Calculated properties

| Compound | Symmetry | Case | Method | Remark | Result | lab value |
|---|---|---|---|---|---|---|
| manganese(II) bromide | P-3m1 | - | PBE | - | μ_spin(Mn) 4.40 μB | ordered moment 5 μB (CdI2 type, for Mn) |
| Na2ZnGe2Se6 | I4/mcm | after r2SCAN+rVV10 structural relaxation | G0W0@HSE06 | - | calculated band gap 2.99 eV | Na2ZnGe2Se6 (tetragonal): band gap 2.36 eV |
| lithium tin arsenide LiSn2As2 | R-3m | - | HSE06+D3 | - | formation energy -0.31 eV atom⁻¹ | - |
| Ag8GeS6 | Pna21 | - | OFR2 | it relaxed far from the starting structure | calculated band gap 0.69 eV | band gap 1.39 eV (single crystal, photocurrent quantum yield spectra) |
| TiMn2 Laves phase | - | - | revPBE+D3 | - | volume 12.2 Å³ per atom | volume 13.27 Å³/atom (diffraction) |
| colquiriite-type LiSAF | - | - | BLYP | - | lattice constant a 5.189 angstrom; c-axis lattice parameter 10.423 angstrom | a = 5.084, c = 10.21 Å (LiCaAlF6 type) |
| Mg2Si | Fm-3m | - | r2SCAN | - | orientation-averaged shear modulus G 51.1 GPa; isotropic modulus of elasticity E 119 GPa; polycrystalline Poisson's ratio ν 0.160; stiffness matrix element C11 128 GPa; stiffness matrix element C12 23.3 GPa; stiffness matrix element C13 23.3 GPa | shear modulus 47.6 GPa (Voigt average from measured stiffnesses), Young's modulus 120 GPa (antifluorite), Poisson's ratio 0.18, C11 121 GPa, C12 22 GPa (300 K) |
| berndtite (tin disulfide) | P-3m1 | - | PBE0 | - | stiffness matrix element C33 2.7 GPa; stiffness matrix element C44 0.8 GPa; stiffness matrix element C66 43.4 GPa | C33 39 GPa (2H (also labelled 1T), trigonal berndtite, single crystal, 295 K, rho*v_L^2 from time-domain Brillouin scattering velocity) |
| C40 niobium disilicide | - | - | BEEF-vdW | - | lattice constant a 4.803 angstrom; c-axis lattice parameter 6.606 angstrom | a = 4.785, c = 6.576 Å (CrSi2 type (C40), X-ray diffraction) |
| Nb3Br8 | R-3m | - | PBE | - | volume 29.4 Å³ per atom | volume 25.64 Å³/atom (diffraction) |
| CdCl2-type nickel chloride | - | - | vdW-DF3-opt2 | - | volume 19.2 Å³ per atom | volume 20.31 Å³/atom (diffraction) |
| strontium indium arsenide SrIn2As2 | P6_3/mmc | - | optB88-vdW | - | orientation-averaged shear modulus G 28.4 GPa; isotropic modulus of elasticity E 70.5 GPa; polycrystalline Poisson's ratio ν 0.242; stiffness matrix element C11 85.5 GPa; stiffness matrix element C12 25.1 GPa; stiffness matrix element C13 26.3 GPa | - |
| LiNbO3-type lithium tantalate | - | - | r²SCAN+D3 | - | lattice constant a 5.113 angstrom; c-axis lattice parameter 13.762 angstrom | a = 5.154, c = 13.783 Å (single crystal) |
| ZnSc2S4 | Fd-3m | on the r2SCAN structure | HSE06 | - | calculated direct gap Eg^dir 1.57 eV | optical gap 2.1 eV (spinel, optical absorption) |
| gillespite (BaFeSi4O10) | - | - | AM05 | - | μ_spin(Fe) 3.31 μB | - |
| xenotime holmium phosphate | - | - | revPBE+D3 | without LO-TO splitting | ω_max(Γ) 1032 cm⁻¹ | highest zone-centre phonon 1057 cm⁻¹ (Raman) |
| spinel zinc ferrite | - | - | PBE | - | orientation-averaged shear modulus G 57.5 GPa; isotropic modulus of elasticity E 153 GPa; polycrystalline Poisson's ratio ν 0.334; stiffness matrix element C11 206 GPa; stiffness matrix element C12 129 GPa; stiffness matrix element C13 129 GPa | shear modulus 62.5 GPa (single crystal, Hill average of ultrasonic elastic constants of Watanabe et al.), C11 233.8 GPa (single crystal, 0 K, ultrasound velocity), C12 148.4 GPa (ultrasonic phase comparison) |
| eta-AuSn4 | Ccce | - | PBE | - | lattice constant a 6.671 angstrom; lattice constant b 11.913 angstrom; c-axis lattice parameter 6.631 angstrom | a = 6.516 Å (298 K, Bond X-ray diffractometry, on the paper's own axes) |
| B1 magnesium sulfide | - | structure from r2SCAN relaxation | AFQMC | - | crystal cohesive energy 4.02 eV atom⁻¹ | cohesive energy 4 eV per atom (from formation heats) |
| ScRh3 intermetallic | Pm-3m | - | revPBE+D3 | - | formation energy -0.64 eV atom⁻¹ | formation enthalpy -207 kJ/mol (give or take 0.015, by direct synthesis calorimetry) |
| Na2CdGe2S6 | Cc | - | PBE | - | lattice constant a 7.475 angstrom; lattice constant b 12.820 angstrom; c-axis lattice parameter 11.804 angstrom; unit cell parameter beta 99.15 ° | - |
| CsCl-type TmZn | - | - | r²SCANh | - | formation energy -0.40 eV atom⁻¹ | - |
| scheelite-type calcium molybdate | I4_1/a | - | rVV10 | - | stiffness matrix element C33 129 GPa; stiffness matrix element C44 36.1 GPa; stiffness matrix element C66 44.4 GPa | C33 126.5 GPa (single crystal), C44 36.9 GPa (single crystal, 293 K), C66 45.1 GPa (single crystal) |
| alpha-magnesium hydride | P4_2/mnm | structure from r2SCAN relaxation | HLE17 | - | calculated band gap 5.43 eV | - |
| perovskite BaZrS3 | Pnma | - | BLYP | - | εs 274.0 | static permittivity 80 (distorted perovskite (GdFeO3 type), single crystal, impedance spectroscopy) |
| BGSe | Pc | - | r²SCAN+D4 | - | lattice constant a 7.657 angstrom; lattice constant b 6.535 angstrom; c-axis lattice parameter 14.749 angstrom; unit cell parameter beta 121.05 ° | a = 7.625, b = 6.511, c = 14.702 Å (X-ray diffraction, on the paper's own axes) |
| rock-salt YbS | Fm-3m | - | r²SCANh | - | orientation-averaged shear modulus G 50.9 GPa; isotropic modulus of elasticity E 119 GPa; polycrystalline Poisson's ratio ν 0.173; stiffness matrix element C11 158 GPa; stiffness matrix element C12 12.1 GPa; stiffness matrix element C13 12.1 GPa | - |
| NaCl-type barium oxide | - | structure from r2SCAN relaxation | PBEsol | on the structure from r²SCAN | ε∞ 4.26 | electronic permittivity 3.83 |
| stannite-type copper zinc germanium selenide | - | - | RPBE | - | formation energy -0.32 eV atom⁻¹ | - |
| cubic cobalt(II,III) oxide | - | - | PBE0 | - | volume 9.3 Å³ per atom | volume 9.43 Å³/atom (301 K, diffraction) |
| spinel LiTi2O4 | - | - | vdW-DF2 | without LO-TO splitting | ω_max(Γ) 603 cm⁻¹ | LiTi2O4 (Fd-3m): highest zone-centre phonon 625.4 cm⁻¹ (film, 294 K, polarised Raman scattering) |
| barium yttrium zinc oxide BaY2ZnO5 | Pnma | - | PBE0 | - | volume 13.8 Å³ per atom | volume 13.81 Å³/atom (diffraction) |